According to DFT (r2SCAN), a neutral Sr-on-Mg antisite defect (Sr_Mg) in BaSrMg₂Si₂ (barium strontium magnesium silicide) (P4mm) (24-atom cell) has a DOS near EF (about ±0.4 eV) of 0.118 states/eV per atom.
At the DFT (LDA) level, the Ru-Sn compound Ru₅Sn₇ (I4mm) shows a DOS near EF (about ±0.4 eV) of 0.723 states/eV per atom.
In the lab, CoFe0.5Al0.5 (Pm-3m) shows an ordered moment of 2.68 μB (film, 10 nm, for Fe, 300 K, XMCD sum rules). At the DFT (LDA) level, full-Heusler AlFeCo₂ shows a DOS near EF (about ±0.4 eV) of 0.576 states/eV per atom, a near-EF spin polarization of -25.52 % and a largest local magnetic moment (spin contribution) of 2.617 μB.
At the optB88-vdW level, Br substituting for Te (Br_Te) (next to 1 Ti and 2 Zr) in HfZr₂TiTe₈ (hafnium zirconium titanium telluride) (P2/m) (1 in 16) shows a DOS near EF (about ±0.4 eV) of 0.421 states/eV per atom.